Computed values

* antiperovskite Ca3AuN: r²SCAN+rVV10 cell volume per atom 21.9 Å³/atom [experimental value: volume = 22.42 Å³/atom (diffraction)]
* TlAgCdTe2 (Pnma): r²SCAN+rVV10 cell volume per atom 29.8 Å³/atom
* tetragonal Cu3SbTe4 (I-42m, tetragonal): r²SCAN+rVV10 cell volume per atom 27.4 Å³/atom
* orthorhombic Li3Mg2NbO6 (Fddd, orthorhombic): HSE06 cell volume per atom 9.3 Å³/atom
* trigonal bismuth trisulfide (Bi2S3) (P-3c1, trigonal): rev-vdW-DF2 cell volume per atom 27.5 Å³/atom [experimental value: Bi2S3 (Pnma): volume = 25.11 Å³/atom (diffraction)]
* orthorhombic Ti2BN (Pmmm, orthorhombic): revTPSS cell volume per atom 10.0 Å³/atom
* tetragonal Nd3Si6N11 (P-421m, tetragonal): r2SCAN cell volume per atom 12.6 Å³/atom
* tetragonal Si40C39 (I-4, tetragonal): HSE06 cell volume per atom 10.4 Å³/atom